Simulation summary

Q: What does hybrid DFT (HSE06) give for Zr3V3N4 (#155)?
A: The min. optical phonon freq. at Γ (imag. as negative) is 157.8 cm-1.

Q: What does DFT (r2SCAN) give for NaLi2As (R3m)?
A: The electron band mass is 0.18 m_0.

Task: estimate the HSE06+BSE result for beta-SrBr2 (#225).
Answer: n(589 nm) with excitonic effects 2.012

Q: What does PBEsol+SOC give for CoNiSi2 (#99) (cell parameters taken from PtNiSi2)?
A: The net magnetization is 0.08 μB per atom.

Task: estimate the PBEsol+U result for MoO3 (Cc).
Answer: calculated minimum vertical band gap 1.871 eV
When MoO3 (orthorhombic alpha-MoO3, Pnma) is measured, the smallest direct gap is 3.2 eV (nanostructure, diffuse reflectance spectroscopy).

Q: What does DFT (LDA) give for Ca3La3As2PS3 (Cm) (remark: doubtful)?
A: The electron band mass is 0.28 m_0.

Q: What does DFT-PBEsol give for MgCd3S4 (P-43m) (-0.8% biaxial strain in the (001) plane)?
A: The V/N is 24.0 Å^3/atom.

Q: What does BEEF-vdW give for Cs2MgCdAs2 (P-4m2) (remark: without LO-TO splitting)?
A: The highest-frequency Γ mode without LO–TO splitting is 241 cm-1.

Q: What does DFT-PBEsol give for Zr2Cu2GeSiP2 (P-4m2) (remark: without LO-TO splitting)?
A: The highest-frequency Γ mode without LO–TO splitting is 330 cm-1.

Task: estimate the hybrid DFT (HSE06) result for Ba4AgAu3As2P2 (#44) (remark: doubtful: it includes the strain energy of another functional's geometry).
Answer: alloy formation enthalpy from the P-6m2 parent compounds Ba2Ag2AsP and Ba2Au2AsP 0.861 meV/atom

Task: estimate the HISS result for TiAgZnGa (#99).
Answer: average DOS within approximately ±0.2 eV of the Fermi level 0.309 states/eV per atom and mean Fermi speed 7.221 10⁵ m/s

Task: estimate the hybrid DFT (HSE06) result for Sc6As2PSe3 (#12).
Answer: calculated energy band gap 0.00 eV

Task: estimate the DFT-PBEsol result for RuAl (P2/m).
Answer: average DOS within approximately ±0.2 eV of the Fermi level 0.583 states/eV per atom, direction-averaged Drude plasma frequency 3.589 eV and direction-averaged ρλ 14.79 10⁻¹⁶ Ω m²

Task: estimate the rVV10 result for Hf5S3Se5Te2 (#156) (+1.5% isotropic strain within the (0001) plane).
Answer: calculated energy band gap 0.00 eV

Task: estimate the HSE06+D3(BJ) result for VSTe (#187).
Answer: V/N 19.6 Å^3/atom

Task: estimate the PET-OMat-S (machine-learned potential) result for Ba2SrCaCd (#123).
Answer: formation energy per atom 0.01 eV atom⁻¹